Simulation summary

Calculations on a sheet of GeBiSbTe4 (C2/m) (2-layer slab) with HSE06@PBE yield a calculated E$_g$^dir of 0.908 eV. Measurements on bulk GeBiSbTe4 (trigonal, R-3m) find a band gap of 0.2 eV.
Calculations on IrPS$_3$Se (C2/m) with HISS+SOC yield a calculated E$_g$^dir of 3.095 eV.
Calculations on the (11$\bar{2}$0) surface plane of MgCuP (P6$_3$mc) (3.9 Å thick film) with HSE06 hybrid DFT yield a calculated E$_g$^dir of 0.864 eV.
Calculations on the (010) surface of GaAlSSe2 (Cc) (11.5 Å film) with HSE06 hybrid DFT yield a calculated E$_g$^dir of 3.058 eV.
Calculations on a film, in (100) orientation, of CsAgBr$_2$ (t ≈ 10 Å, outermost Ag atoms replaced with Cu) with HSE06 hybrid DFT yield a calculated E$_g$^dir of 3.635 eV.
Calculations on Ru$_2$GeSi (P2$_1$) with GGA-PBEsol (remark: doubtful: the gap is so narrow that the bands may be crossed or inverted) yield a calculated E$_g$^dir of 0.284 eV. In experiments on RuSi0.5Ge0.5 (alloy, P213), the band gap is 0.2 eV (electrical transport).
With HSE06 hybrid DFT, we obtain for the (11-20) surface of BiInF6 (R-3) (11.7 Å film) a calculated E$_g$^dir of 5.951 eV.
Calculations on CaGeSeO$_6$ (P312) with HSE06 hybrid DFT yield a calculated E$_g$^dir of 5.284 eV.
With HSE06 hybrid DFT, we obtain for the (11-20) surface of Cs3RbK2Sb2 (P3m1) (12.3 Å film) a calculated E$_g$^dir of 0.633 eV.
Calculations on aluminum niobate (P2$_1$2$_1$2) with HSE06 hybrid DFT yield a calculated E$_g$^dir of 4.207 eV.
Calculations on a sheet of Hf3S3Se2Te (Cm) (1 layer) with rev-vdW-DF2 (remark: doubtful: the gap is so narrow that the bands may be crossed or inverted) yield a calculated E$_g$^dir of 0.185 eV.
With TM, we obtain for the (0 1 0) surface plane of Ga$_2$AlB$_2$As$_5$ (Cm) (5.6 Å thick film) a calculated E$_g$^dir of 0.273 eV.
With r2SCAN meta-GGA, we obtain for a film, in (11$\bar{2}$0) orientation, of RbBS$_2$ (t ≈ 8 Å, outermost Rb atoms replaced with Na) a calculated E$_g$^dir of 3.218 eV.
With DFT-LDA, we obtain for a freestanding sheet of Cu$_2$SnCl$_6$ (R$\bar{3}$) (2-layer slab) a calculated E$_g$^dir of 0.875 eV.
Calculations on the (0 1 0) surface plane of Y$_2$Cu$_2$O$_5$ (C2/m) (3.9 Å thick film) with GGA-PBEsol yield a calculated E$_g$^dir of 0.229 eV.
Calculations on the (001) surface of BaCu2Se2 (Pnma) (21.3 Å film) with HSE12s yield a calculated E$_g$^dir of 1.715 eV. Measurements on bulk BaCu2Se2 (Pnma) find a band gap of 1.8 eV (powder, 295 K, diffuse reflectance).